{"compound": "FeSi-type cobalt monosilicide", "method": "MS2", "lattice constant a [Å]": 4.382, "experiment": "a = 4.447 Å (FeSi type (B20), X-ray diffraction)"}
{"compound": "CsErZnSe3", "space_group": "Cmcm", "method": "vdW-DF2", "lattice constant a [Å]": 4.276, "lattice constant b [Å]": 16.301, "lattice constant c [Å]": 11.199, "experiment": "a = 4.117, b = 15.816, c = 10.857 Å (153 K, diffraction, on the paper's own axes)"}